Li2O6OsTa [R3, rhombohedral] (+1.2% biaxial strain in the (0001) plane) was studied in DFT-PBE, where its average volume per atom equals 10.7 Å³ per atom.

NiPdSi2 [P21/m, monoclinic] (+2% biaxial strain in the (001) plane) was studied in DFT-PBE, where its average volume per atom equals 13.9 Å³ per atom.

Within PW91, V6AsN2 [P312] is found to have an average volume per atom of 12.5 Å³ per atom.

Within PW91, AuInTe2 [R3m] is found to have an average volume per atom of 34.5 Å³ per atom.

Within PET-OMat-S (machine-learned potential), GaNbO6Sr2 [P4/mmm, tetragonal] is found to have an average volume per atom of 13.0 Å³ per atom.

Within PET-OMAD-S (machine-learned potential), HfTiN2 [Pmmn] (-1.5% biaxial strain in the (001) plane) is found to have an average volume per atom of 10.2 Å³ per atom.

Within rigid-ion Morse (force field), γ-dinickel orthosilicate (+1.2% biaxial strain in the (111) plane) is found to have an average volume per atom of 9.6 Å³ per atom. In experiments on unstrained Ni2SiO4 (Fd-3m), the volume is 9.30 Å³/atom (293 K, diffraction).

defect chalcopyrite mercury selenogallate (+2% biaxial strain in the (001) plane) was studied in PET-MAD-S 1.6 (machine-learned potential), where its average volume per atom equals 26.6 Å³ per atom.

Within r2SCAN+D3(BJ), LiAgIn2Se4 [I-4] is found to have an average volume per atom of 26.7 Å³ per atom.

Within SevenNet-0 (machine-learned potential), Na2NbO6Ta [R3, rhombohedral] is found to have an average volume per atom of 12.4 Å³ per atom.

Cu3F12Mn2Zn [Cmmm, orthorhombic] was studied in PBE+U, where its average volume per atom equals 12.6 Å³ per atom.

Within DFT-PBE, LaVGe3 [P63/mmc] is found to have an average volume per atom of 19.5 Å³ per atom.

Within MACE-MPA-0 (machine-learned potential), Ni4Zn [R-3m, rhombohedral] (-2.4% uniaxial strain along [0001]) is found to have an average volume per atom of 11.2 Å³ per atom.

Within DFT-PBE, Mg8S7Se [P3m1] is found to have an average volume per atom of 23.5 Å³ per atom.

GaIn3Se2Te2 [P3m1, trigonal] was studied in PBE+D3(BJ), where its average volume per atom equals 30.9 Å³ per atom.

Within PET-OMAD-S+D3(BJ) (machine-learned potential), ordered Zr0.5Ti0.5O2 [Cmmm, orthorhombic] (+1% biaxial strain in the (001) plane) is found to have an average volume per atom of 11.5 Å³ per atom.

Within DFT-PBE, Cl4CsLa [R-3m, rhombohedral] (at 1.5 GPa) is found to have an average volume per atom of 32.5 Å³ per atom.

Within MACE-MPA-0 (machine-learned potential), As2CdHf [R3m, rhombohedral] (at 1 GPa) (remark: doubtful: it relaxed to a cell whose proportions differ from the given one's by over 8%) is found to have an average volume per atom of 28.5 Å³ per atom.

GaAlNAs [Pmm2] (+1.5% uniaxial strain along [100]) was studied in rSCAN, where its average volume per atom equals 16.1 Å³ per atom.

Within DFT-PBE, As2In4NP [Pm, monoclinic] (-1.2% uniaxial strain along [010]) is found to have an average volume per atom of 24.8 Å³ per atom.

GeSb2SeTe3 [Imm2] (at 2 GPa) was studied in PET-OMat-S (machine-learned potential), where its average volume per atom equals 30.1 Å³ per atom.

Within rev-vdW-DF2, Zn2PBr [P3m1] is found to have an average volume per atom of 24.0 Å³ per atom.

ordered Ge0.25Si0.75 [P3m1, trigonal] (-3% biaxial strain in the (0001) plane) was studied in DFT (LDA), where its average volume per atom equals 19.3 Å³ per atom.

TlBiS2 [R-3m] (+1.5% biaxial strain in the (0001) plane) was studied in PET-OMat-S (machine-learned potential), where its average volume per atom equals 28.1 Å³ per atom. In experiments on unstrained TlBiS2 (R-3m), the volume is 26.59 Å³/atom (295 K, diffraction).